First-principles data

We ran r2SCAN+SOC on ordered InAs0.2Sb0.8 (#8) and found that its calculated E_g is 0.00 eV. We ran rVV10 on IrSF (#156) and found that its calculated E_g is 1.04 eV. We ran HSE on LiZrIrSi (#216) and found that its calculated E_g is 2.18 eV. When Cu3Cd (#221) is calculated with HSE, the calculated E_g is 0.00 eV. We ran PBE0-1/3 on Mg2CdZnO4 (I-42m) (+2.4% biaxial strain in the (001) plane) and found that its calculated E_g is 4.45 eV. When CoGa2Se4 (#121) (-1.5% (001) biaxial strain) is calculated with TASK, the calculated E_g is 1.31 eV. We ran GW (G₀W₀@PBEsol) on AlTe (#166) (biaxially strained by +1.5% in the (0001) plane, cell otherwise fixed) and found that its calculated E_g is 1.70 eV. We ran RS-DDH on ordered In0.5Ga0.5N (#160) and found that its calculated E_g is 1.12 eV. Measurements on In0.5Ga0.5N (alloy, wurtzite, P63mc) find a band gap of 1.75 eV (film, 295 K, optical absorption).